First-principles data

We ran MACE-MPA-0 (machine-learned potential) on LiZr2NiIn [Cmmm] (-1% equibiaxial strain in (001)) and found that its strain energy per atom is 0.676 meV per atom and its average in-plane stress (tensile positive) is -0.561 GPa.
We ran mBJ on YScInN3 [Cm] (+3% [001]/[010] shear strain) and found that its hole effective mass mh* harmonically averaged over directions is 0.569 m_e.
We ran TPSS on Mg2SiO4 [Pbam] (remark: doubtful: it includes the strain energy of another functional's geometry) and found that its relative energy vs. the Pnma polymorph is 132.9 meV per atom.
When Nb2O5 (C2/c) is measured, the volume is 11.91 Å³/atom (diffraction). When Nb2O5 [Pmmn] is calculated with MACE-MPA-0 (machine-learned potential), the V/N is 14.7 Å³/atom.